Q: What does SevenNet-l3i5 (machine-learned potential) give for RbSeO4F (space group P-1)?
A: The formation energy per atom is -0.86 eV/atom.

Task: estimate the HSE06 result for Sc5AsTe4 (space group Immm).
Answer: density of electronic states g(E) within roughly 0.2 eV on either side of the Fermi level 0.563 states/eV per atom

Task: estimate the DD-RSH-CAM result for C2Cl4N3P (space group Cmcm) (pressure: 0.5 GPa).
Answer: computed direct gap Eg,dir 7.156 eV

Task: estimate the SCAN+rVV10 result for Te3As4 (space group R-3m) (+2.4% biaxial strain in (0001), no Poisson relaxation).
Answer: density of electronic states g(E) within roughly 0.2 eV on either side of the Fermi level 0.085 states/eV per atom, energy relative to the unstrained structure 12.04 meV per atom and mean in-plane normal stress in the tension-positive convention 3.152 GPa

Q: What does PET-OMat-S (machine-learned potential) give for Mo2RhNi5 (space group Amm2)?
A: The formation energy per atom is -0.07 eV/atom.

Task: estimate the PET-OMat-S (machine-learned potential) result for La4PTe3 (space group I4/mmm).
Answer: bulk modulus K 55 GPa

As measured, unstrained MoTe2 (P63/mmc) has a smallest direct gap of 1.03 eV (room-temperature photoluminescence).
Q: What does r2SCAN+rVV10 give for 2H-MoTe2 (space group P6_3/mmc) (+1.5% equibiaxial strain in (11-20))?
A: The computed direct gap Eg,dir is 1.054 eV.

Q: What does SevenNet-l3i5 (machine-learned potential) give for SmSeF (space group P4/nmm) (remark: without LO-TO splitting)?
A: The maximum zone-center phonon frequency (no LO-TO splitting) is 282 cm-1.